First-principles data

We ran GGA-PBEsol on rhombohedral BeMg3S2Se2 (R3m) ((10-10)-plane biaxial strain: -2.25%) and found that its atomic volume is 21.7 A^3/atom. When orthorhombic Mg4Sn3 (Immm) is calculated with HISS, the atomic volume is 23.3 A^3/atom. When rhombohedral LaLuRu2O6 (R3) is calculated with r²SCAN, the atomic volume is 12.8 A^3/atom. When rhombohedral CsO3I (R3m) is calculated with GGA-PBEsol, the atomic volume is 19.6 A^3/atom. When it is measured, the volume is 20.37 Å³/atom (296 K, diffraction).